Simulation summary

- SrPd3Bi3 in P63/m, No. 176: r2SCAN+rVV10 volume 25 Å³ per atom
- CaPt2Si in Pnma: r2SCAN mean interband ε2 from 800 to 2500 nm 27
- ScRh6P4 in P-6, No. 174: r2SCAN (remark: elastically unstable) density 8.48 g/cm³
- ZrAu3Zn6 in P21/m, No. 11: r2SCAN states at Fermi level with spin-orbit coupling 0.32 per eV per atom
- ZrCuSn2 in P4/nmm, No. 129: r2SCAN mean Bader basin volume (Zr) 16.1 Å³, mean Bader basin volume (Cu) 14.9 Å³, mean Bader basin volume (Sn) 24.6 Å³
- Cu3SnBr2F6 in C2/m, No. 12: r2SCAN+U states at the Fermi level per eV per atom of its element (Cu 3d) 0.51, states at the Fermi level per eV per atom of its element (Sn 5s) 0.036, states at the Fermi level per eV per atom of its element (Sn 5p) 0.004, states at the Fermi level per eV per atom of its element (Br 4p) 0.18, states at the Fermi level per eV per atom of its element (F 2p) 0.027
- Cu4Au2Al in I4/mmm, No. 139: r2SCAN energy of formation -0.1 eV per atom
- C7H4BClF3KO in P21/c, No. 14: HSE06 theoretical least direct gap 4.21 eV, theoretical band gap with spin-orbit coupling 4.21 eV
- RuBe2 in P63/mmc, No. 194: r2SCAN interband ε2 (0.5 eV) 91, interband ε2 (0.75 eV) 70, interband ε2 (1 eV) 48, interband ε2 (1.25 eV) 39, interband ε2 (1.5 eV) 37, interband ε2 (2 eV) 30
- C13H18BrNO in P21: r2SCAN+rVV10 electrons per atom (filled shells, N 2p) 3.5, band centre from the valence band top (filled shells, N 2p) -3.75 eV, electrons per atom (filled shells, Br 4p) 5.0, band centre from the valence band top (filled shells, Br 4p) -2.32 eV
- Zr5Ga2Si in I4/mcm, No. 140: r2SCAN nearest neighbours (Ga–Ga) 2.59 Å, nearest neighbours (Zr–Ga) 2.79 Å, nearest neighbours (Zr–Si) 2.93 Å
- RhPt6Cu in C2/m: r2SCAN nearest neighbours (Pt–Cu) 2.72 Å, nearest neighbours (Pt–Pt) 2.72 Å, nearest neighbours (Rh–Pt) 2.76 Å
- Y4PdPt3 in Pmm2, No. 25: r2SCAN field gradient Vzz (Pd) -6.56 ×10²¹ V/m², field gradient's asymmetry (Pd) 0.69, quadrupole coupling size (Pd) 105 MHz, highest NQR line (Pd) 29.1 MHz
- Rb3Np3ZrS8 in R-3m, No. 166: r2SCAN+rVV10 volume 29 Å³ per atom
- TiNbMnRh in P4mm, No. 99: r2SCAN interband ε2 (0.5 eV) 65, interband ε2 (0.75 eV) 47, interband ε2 (1 eV) 55, interband ε2 (1.25 eV) 47, interband ε2 (1.5 eV) 33, interband ε2 (2 eV) 29
- Mg2HfAl5 in I4/mmm, No. 139: r2SCAN states at the Fermi level 0.34 per eV per atom
- Ba3Zn2In3 in C2/m, No. 12: r2SCAN mean Bader charge (Ba) 1.17 e, mean Bader charge (Zn) -0.48 e, mean Bader charge (In) -0.85 e
- FeAsO4 in Pmn21: r2SCAN+U energy of formation -1.5 eV per atom [expt.: FeAsO4 (P21/c): formation enthalpy = -899 kJ/mol (298.15 K, calorimetry)]
- NbVAs2 in Pnma, No. 62: r2SCAN + SOC orbital moments (spins along a, Nb) 0.000 μB, orbital moments (spins along a, V) -0.017 μB, orbital moments (spins along c, Nb) -0.003 μB, orbital moments (spins along c, V) -0.018 μB
- SrMnGe2 in P21/m, No. 11: r2SCAN energy of formation -0.5 eV per atom
- plumboselite (Pb3O2(SeO3)): r2SCAN+rVV10 electrons per atom (filled shells, O 2p) 4.9, band centre from the valence band top (filled shells, O 2p) -2.84 eV
- Pd5Cu2Sb in I4/mmm, No. 139: r2SCAN shear modulus 47.8 GPa, Young's modulus 131 GPa, Poisson ratio 0.37, density 11 g/cm³, hydrostatic bulk modulus 168 GPa, universal anisotropy index 1.1
- Au3Zn in I41/acd, No. 142: r2SCAN volume 17 Å³ per atom [expt.: volume = 16.28 Å³/atom (diffraction)]
- Tb2Cu(SO4)2(OH)4 in P21/c, No. 14: r2SCAN distance to the next valence band of its spin 0.53 eV
- Sc2MgInN in P4/mmm, No. 123: r2SCAN absorption of a small sphere in water (400 to 700 nm) 13 μm²/μm³, absorption of a small sphere in water (700 to 1350 nm) 5.2 μm²/μm³
- HfAgGe in I4/mmm, No. 139: r2SCAN resistivity times mean free path along worst axis 29.1 ×10⁻¹⁶ Ω m²
- B2 TiRh: r2SCAN states at the Fermi level 1.38 per eV per atom
- V2MnPd9 in P4/mmm, No. 123: r2SCAN shear modulus 69.2 GPa, Young's modulus 183 GPa, Poisson ratio 0.32, density 10.5 g/cm³, hydrostatic bulk modulus 174 GPa, universal anisotropy index 1.2
- C6H18Cl2N18O4Zn in P3, No. 143: r2SCAN + SOC valence spin splitting 0.00 meV, conduction spin splitting 0.00 meV
- MnAlO(PO4) in P21/c: r2SCAN+U energy above hull 0.0 meV/atom, density 3.05 g/cm³
- CaHg4F12 in I4/mmm, No. 139: r2SCAN width of hyperbolic range 0.26 eV, mean interband ε2 from 800 to 2500 nm 1.7
- Li2PbUO6 in R3, No. 146: r2SCAN distance to the next valence band 0.28 eV